Task: estimate the r²SCAN result for La2 Te1 (Pnma, No. 62).
Answer: magnetic moment 0.00 μ_B/atom

Q: What does r²SCAN give for fergusonite GdNbO4 (remark: without scattering by spins)?
A: The κ_ph,a (300 K, r2SCAN BTE) is 4.90 W/m·K, the r2SCAN lattice thermal conductivity κ_L in the b direction at room temperature from the phonon Boltzmann equation is 3.85 W/m·K, the κ_ph ∥ c (300 K, BTE, r2SCAN) is 4.95 W/m·K, the isotope-pure κ_ph at room temperature, averaged over directions (BTE, r2SCAN) is 4.65 W/m·K and the largest eigenvalue of κ_lat (r2SCAN, phonon BTE, T = 300 K) is 5.18 W/m·K.

Task: estimate the HSE result for Cd2SnSiN4 (Pmn21).
Answer: theoretical smallest direct gap 1.39 eV, theoretical band gap with SOC 1.39 eV, mass per unit volume 6.57 g/cm3 and energy above the convex hull of competing phases 217 meV per atom

Q: What does r²SCAN give for a (123)-oriented Ag1 As1 Cu2 Te4 surface (I-4, No. 82)?
A: The γ_surf is 0.29 J/m².

Q: What does Boltzmann equation in r²SCAN+rVV10 give for As1 Na1 Sr1 (P-62m, No. 189)?
A: The Wigner coherence term as a fraction of the total lattice thermal conductivity at room temperature (r2SCAN, Boltzmann transport) is 5.33 %, the r2SCAN Boltzmann-transport lattice thermal conductivity anisotropy (highest/lowest direction) at room temperature is 1.34, the smallest principal value of the lattice thermal conductivity tensor at room temperature from the Boltzmann transport equation with r²SCAN is 2.50 W/m·K, the average phonon linewidth-to-frequency ratio at room temperature from the Boltzmann transport equation with r2SCAN is 1.25 % and the orientation-averaged phonon thermal conductivity at room temperature from r²SCAN Boltzmann transport calculations is 2.78 W/m·K.

Q: What does r²SCAN give for B2 Co2 Th1 (I4/mmm, No. 139)?
A: The theoretical energy gap is 0.00 eV.

Q: What does r²SCAN give for Cu2 In2 S5 Zn1 (C2221, No. 20) (temperature: 300)?
A: The κ_ph ∥ c (300 K, BTE, r2SCAN) is 7.42 W/m·K and the r2SCAN isotope effect P = (κ_pure − κ_nat)/κ_nat on the lattice thermal conductivity at room temperature is 0.6 %.

Task: estimate the r²SCAN+rVV10 result for a (0001)-oriented C3 Li2 Nb5 surface (R-3m, No. 166).
Answer: γ_surf 1.05 J/m²

Task: estimate the an optimally tuned hybrid (PBE-based) result for clinoenstatite-type MgGeO3.
Answer: tuned SR EXX fraction 32.2 % and quadratic spread of the Wannier function used to tune the functional 0.86 Å²

Task: estimate the r²SCAN+rVV10 result for Li8 Pb3 (R-3m, No. 166).
Answer: spectral bandwidth of optical hyperbolicity 0.00 eV, metric chroma (C*) 21, CIELAB L* 65, a* 16, CIELAB yellow-blue coordinate b* -14 and lowest of the three principal plasma energies 2.84 eV

Q: What does Boltzmann equation in r²SCAN give for monoclinic MgWO4?
A: The Wigner coherence term as a fraction of the total lattice thermal conductivity at room temperature (r2SCAN, Boltzmann transport) is 4.55 %, the r2SCAN Boltzmann-transport lattice thermal conductivity anisotropy (highest/lowest direction) at room temperature is 1.95, the smallest principal value of the lattice thermal conductivity tensor at room temperature from the Boltzmann transport equation with r²SCAN is 5.27 W/m·K, the average phonon linewidth-to-frequency ratio at room temperature from the Boltzmann transport equation with r2SCAN is 1.60 % and the directionally averaged lattice contribution to the thermal conductivity at room temperature (DFT, r2SCAN) is 7.4 W/m·K.

Q: What does HSE give for TiSn7O16 (Immm)?
A: The clamped-ion dielectric permittivity ε(∞) is 4.10, the lowest optical phonon frequency at Γ is 100 1/cm and the highest optical phonon frequency for q → 0 including the nonanalytic term is 783 1/cm.

Task: estimate the HSE result for Li1 N2 Nb1 (Pnma, No. 62).
Answer: magnetic moment 0.00 μ_B/atom

Q: What does r²SCAN+U give for B2 Ni5 O10 V1 (Pmc21, No. 26) (remark: the magnetic order is undecided)?
A: The largest site-resolved magnetic moment is 1.67 μ_B, the μ_0M_s is 0.00 T, the unsigned degree of spin polarisation at E_F is 0.00 % and the ferromagnetic stabilization energy relative to the lowest competing magnetic order is -5 meV per magnetic atom.

Task: estimate the r²SCAN result for Ca2 F8 La1 Na1 (I4/mmm, No. 139).
Answer: largest eigenvalue of κ_lat (r2SCAN, phonon BTE, T = 300 K) 3.35 W/m·K

Task: estimate the HSEsol result for Ba1 S2 Zn1 (Pnma, No. 62).
Answer: magnetic moment 0.00 μ_B/atom

Task: estimate the r²SCAN result for a (103)-oriented Be2 Cu1 Ga1 Se4 surface (I-4, No. 82).
Answer: γ_surf 0.59 J/m²

Q: What does r²SCAN give for the (310) surface of Ti3Pt (Pm-3n)?
A: The γ_surf is 2.30 J/m².

Experimentally, AgBiO3 (R-3) has a density of 8.18 g/cm³ (ilmenite-type, 296 K, from unit cell, neutron powder diffraction).
Task: estimate the r²SCANh result for ilmenite AgBiO3.
Answer: mass per unit volume 8.24 g/cm3 and energy above the convex hull of competing phases 66 meV per atom

Q: What does r²SCAN give for LiOH·H2O (C2/m)?
A: The magnetic moment is 0.00 μ_B/atom.

Task: estimate the fully quasi-harmonic phonons in HSE06 (with r²SCAN's k-mesh correction) result for CaDyScSe4 (P2/m).
Answer: average linear thermal expansion coefficient at room temperature (HSE06, full QHA) 11.6 ×10⁻⁶ K⁻¹

Q: What does r²SCANh give for Ca1 Hf1 N2 (R-3m, No. 166)?
A: The theoretical energy gap is 1.46 eV.

Measurements on Ga1 P1 (F-43m) find a thermal conductivity of 110 W/(m K) (300 K).
Q: What does Boltzmann equation in the hybrid HSE06 give for Ga1 P1?
A: The coherence fraction κ_C/κ_L at room temperature (HSE06, BTE) is 0.38 %, the HSE06 Boltzmann-transport lattice thermal conductivity anisotropy (highest/lowest direction) at room temperature is 1.00, the min. principal κ_L (300 K, BTE, HSE06) is 106.43 W/m·K, the mean relative phonon linewidth at room temperature (BTE, HSE06) is 0.56 % and the directionally averaged HSE06 κ_L at room temperature is 106.4 W/m·K.

Task: estimate the Boltzmann equation in r²SCAN result for defect chalcopyrite ZnAl2Te4.
Answer: Wigner coherence term as a fraction of the total lattice thermal conductivity at room temperature (r2SCAN, Boltzmann transport) 1.00 %, r2SCAN Boltzmann-transport lattice thermal conductivity anisotropy (highest/lowest direction) at room temperature 1.09, κ_lat along the lowest-conductivity axis (T = 300 K, r²SCAN) 6.00 W/m·K, average phonon linewidth-to-frequency ratio at room temperature from the Boltzmann transport equation with r2SCAN 0.70 % and orientation-averaged phonon thermal conductivity at room temperature from r²SCAN Boltzmann transport calculations 6.19 W/m·K